Calculated properties

Formula & Space group & System & expt. & Theory & Remark & Ionization potential (IP) [eV] \\
\hline
MoSSe & P3m1 & atomically thin sheet, thickness of 2 layers & - & SCAN & - & 6.02 \\
CdMnSeTe(11-20) & R3m & t$_{film}$ = 8.7 Å & - & PBEsol & not the ground state & 4.71 \\
Ge2BiSbTe5 & Cm & (010) surface, 9.1 Å film & - & HSEsol & doubtful & 5.05 \\
α-GeSe & Pnma & atomically thin sheet, thickness of 2 layers & GeSe (orthorhombic layered, Pnma): ionisation energy = 5.48 eV (XPS) & HSE06 & - & 4.87 \\
wurtzite InSb(11-20) & - & t$_{film}$ = 9.2 Å & InSb (F-43m): ionisation energy = 4.8 eV (photoemission threshold) & PBEsol & - & 4.80 \\
BaSeS(010) & Cc & t$_{film}$ = 9.6 Å & - & PBEsol & - & 4.36 \\
Bi$_{2}$O$_{2}$Se(101) & I4/mmm & t$_{film}$ = 7.3 Å & Bi2O2Se (I4/mmm): ionisation energy = 5.1 eV (n-type, valence band level) & LDA & - & 4.95 \\
MoWS$_{4}$ & C2/m & atomically thin sheet, 1L & - & PBE+D3(BJ) & - & 5.81 \\